{"formula": "ordered AgCl0.5I0.5", "sg": "P3m1", "xc": "PBEsol", "remark": "doubtful", "mean electronic dielectric constant ε∞": 4.985}
{"formula": "zirconium disulphide", "sg": "P42/nmc", "xc": "mBJ", "calculated Eg [eV]": 1.33, "experimental value": "ZrS2 (P-3m1): band gap 1.68 eV (n-type)"}
{"formula": "intermetallic Mg10TlGa", "sg": "C2", "case": "(001)-plane biaxial strain: -1.5%", "xc": "PBE", "electronic density of states near the Fermi level (within about 0.4 eV) [states/eV per atom]": 0.394, "average in-plane stress (tensile positive) [GPa]": -0.909}
{"formula": "rock-salt InN", "sg": "Fm-3m", "case": "on the lattice of ZrN", "xc": "PBE", "remark": "doubtful", "calculated Eg^dir [eV]": 1.204, "experimental value": "unstrained InN (P63mc): band gap 0.7 eV (300 K, direct)"}
{"formula": "Pb3Ge2Te5", "sg": "R-3m", "xc": "PBEsol", "electron band mass [m₀]": 0.11}
{"formula": "TaNbO5", "sg": "Pm", "xc": "SevenNet-0 (machine-learned potential)", "atomic volume [A^3/atom]": 14.3}
{"formula": "HfTaSe2Te2", "case": "2D sheet, uniaxially strained by +4% along a shortest lattice vector", "xc": "PBEsol", "transverse in-plane strain ε_trans [%]": -0.855}
{"formula": "platinum palladium nickel silicide (Pt3Pd4NiSi8)", "sg": "Pm", "case": "-1.5% axial strain in the [100] direction", "xc": "WC", "calculated Eg [eV]": 0.00}
{"formula": "In2GaSb3", "sg": "Cc", "case": "-0.5% biaxial strain in the (010) plane", "xc": "PET-OMat-S+D3(BJ) (machine-learned potential)", "ΔE vs. the undeformed cell [meV/atom]": 0.434, "average in-plane stress (tensile positive) [GPa]": -0.422}
{"formula": "cadmium diiodide", "case": "2D sheet", "xc": "PBEsol+D3(BJ)+SOC", "remark": "without LO-TO splitting", "top zone-centre optical mode [1/cm]": 177}
{"formula": "NaCl-type zirconium monosulfide", "xc": "HSE06", "calculated Eg [eV]": 0.00, "experimental value": "band gap 0 eV (NaCl type, a metal, no gap)"}
{"formula": "zinc silicon nitride", "sg": "P3m1", "case": "(0001)-plane biaxial strain: +1.5%", "xc": "GW (G0W0@PBE)", "calculated Eg [eV]": 1.34}
{"formula": "ordered Mg0.25Zn0.75O", "sg": "Cm", "xc": "PBE", "formation energy per atom [eV atom⁻¹]": -1.75}
{"formula": "Y2AlN3", "sg": "P-3m1", "case": "at 8 GPa", "xc": "PW91", "electron band mass [m₀]": 0.26}
{"formula": "GeSi2", "sg": "C2/m", "xc": "PBE", "calculated Eg [eV]": 0.48}
{"formula": "Ge2ZrTiO6", "sg": "P4mm", "xc": "PBE", "lowest Γ-point phonon frequency excluding acoustic modes (imaginary reported as negative) [1/cm]": -181.5, "mean electronic dielectric constant ε∞": 5.718, "n∞ (orientational average)": 2.391, "optical anisotropy Δn (ne − no)": -0.069}
{"formula": "intermetallic CoPd3Ni2", "sg": "Amm2", "case": "(001)-plane biaxial strain: +3%", "xc": "PBE", "magnetic moment [μ_B/atom]": 0.73}
{"formula": "LiNaClBr", "sg": "R3m", "xc": "PBE", "low-frequency dielectric constant": 13.1}
{"formula": "intermetallic WNb2Mo3Co7", "sg": "R3m", "case": "(11-20)-plane biaxial strain: +1.5%", "xc": "PBEsol", "atomic volume [A^3/atom]": 12.8}
{"formula": "ordered Zr0.5Ti0.5O2", "sg": "P21/m", "case": "(100)-plane biaxial strain: +1.5%", "xc": "PBE", "maximum distance from O to its first-shell neighbors [angstrom]": 2.138, "strain perpendicular to the (100) plane [%]": -0.721}
{"formula": "titanium manganese indium antimonide (Ti3Mn3InSb)", "sg": "Amm2", "xc": "LDA", "remark": "doubtful", "electronic density of states near the Fermi level (within about 0.2 eV) [states/eV per atom]": 0.958, "near-EF spin polarization [%]": -9.22, "highest spin magnetic moment among all atomic sites [μ_B]": 2.206}
{"formula": "scandium titanium nitride (ScTi3N4)", "sg": "Pm-3m", "case": "using the ScIn3N4 cell parameters", "xc": "r2SCAN", "electronic density of states near the Fermi level (within about 0.2 eV) [states/eV per atom]": 0.559}
{"formula": "intermetallic CoPtNi", "sg": "Imm2", "case": "+0.75% axial strain in the [100] direction", "xc": "PBEsol", "atomic volume [A^3/atom]": 12.1}
{"formula": "molybdenum germanide (MoGe)", "sg": "P213", "xc": "PBEsol", "electronic density of states near the Fermi level (within about 0.2 eV) [states/eV per atom]": 0.725, "m.p. [K]": 1623}
{"formula": "Al4Te2SeS", "sg": "P3m1", "case": "on the lattice of Ga4Te2SeS", "xc": "PET-MAD-S 1.6+D3(BJ) (machine-learned potential)", "elastic stiffness c44 [GPa]": 12.42}
{"formula": "3R-MoSSe", "sg": "R3m", "case": "at 4 GPa", "xc": "rSCAN", "calculated Eg [eV]": 0.51, "experimental value": "MoSSe (P3m1): optical gap 1.78 eV (film, 1 layer, 0 K, photoluminescence of the neutral exciton)"}
{"formula": "Y3BiO4Se2", "sg": "Amm2", "xc": "LDA", "atomic volume [A^3/atom]": 16.9}
{"formula": "niobium tungsten selenide (NbWSe4)", "case": "2D sheet, biaxially strained in plane by +1%", "xc": "PBE", "calculated Eg [eV]": 0.00}
{"formula": "platinum nickel silicide (PtNiSi2)", "sg": "Pmc21", "case": "-2.4% axial strain in the [010] direction", "xc": "PET-OMAD-S (machine-learned potential)", "atomic volume [A^3/atom]": 13.2}
{"formula": "gallium mononitride", "xc": "PBEsol", "unit-cell edge length a [angstrom]": 3.183, "lattice parameter c [angstrom]": 5.186, "density [g/cm3]": 6.112, "average nearest-neighbour interatomic distance [angstrom]": 1.946, "experimental value": "a = 3.19, c = 5.177 Å (hexagonal, polycrystal, powder X-ray diffraction), density 6.1 g/cm³ (hexagonal, 293 K)"}
{"formula": "Li4Nb3Mn3Te2O16", "sg": "Cm", "xc": "r2SCAN", "remark": "not the ground state", "unit-cell edge length a [angstrom]": 10.96, "cell length b [angstrom]": 6.024, "lattice parameter c [angstrom]": 10.46, "density [g/cm3]": 4.723, "average nearest-neighbour interatomic distance [angstrom]": 1.936, "lattice angle β of the conventional cell [deg]": 90.78}
{"formula": "cadmium zinc sulfide (Cd2ZnS3)", "sg": "P3m1", "xc": "Stillinger-Weber (force field)", "elastic stiffness c44 [GPa]": 34.83, "Hill-averaged Poisson ratio": 0.269, "isotropic aggregate VP [km s⁻¹]": 5.225, "polycrystalline transverse sound velocity [km s⁻¹]": 2.936, "θD^el [K]": 342.0}